DFT results

When NiSe2 (space group Pnnm) is calculated with r2SCAN+rVV10, the volume per atom is 18 Å3/atom. As measured, NiSe2 (Pa-3) has a volume of 17.67 Å³/atom (diffraction).
When GaBiO3 (space group Pcca) is calculated with HSE06, the calculated min. direct gap is 3.17 eV.
When RhPt4SnP (space group P4/mmm) is calculated with r2SCAN, the ρ is 15.74 g/cm³, the atomization energy per atom is 5.43 eV per atom and the total DOS at the Fermi energy is 0.134 per eV per atom.
We ran HSE (25% exact exchange in Si, 33% in Ge) defect energies with mass action on germanium containing 10^19.84 gallium atoms per cm³ and grown at 880 °C (remark: in holes, at the solubility limit) and found that its base-10 logarithm of the doping limit per cm³ is 20.71.
We ran HSE06 on Mo3Nb2O13Cl2 (space group Pm) and found that its calculated band gap is 3.0 eV.
When PbSeO3 (space group P21/m) is calculated with r2SCAN, the ρ is 6.95 g/cm³, the energy above the convex hull of competing phases is -57 meV/atom and the atomization energy per atom is 3.89 eV per atom. Experiment gives it a density of 7.12 g/cm³ (molybdomenite, calculated from X-ray cell).
We ran PBE on GdBC (space group P-6m2) and found that its ΔHf is -0.3 eV per atom.
We ran HSE06 on beta-BeO and found that its calculated min. direct gap is 9.22 eV. Measurements on BeO (wurtzite, P63mc) find a band gap of 10.6 eV.